Within HSE06@PBE, a 2D slab of GaInSe2 is found to have a calculated electronic band gap of 2.4 eV.
Within PET-MAD-S 1.6 (machine-learned potential), Br3CaHg in R3c is found to have a C44 of 9.62 GPa.
Within PBEsol, HgMn3S2Te2 in P3m1 is found to have a ΔHf of -0.1 eV/atom.
hexagonal NiSe was studied in PET-MAD-S 1.6 (machine-learned potential), where its average volume per atom equals 15 Å^3/atom. In experiments on it, the volume is 15.55 Å³/atom (diffraction).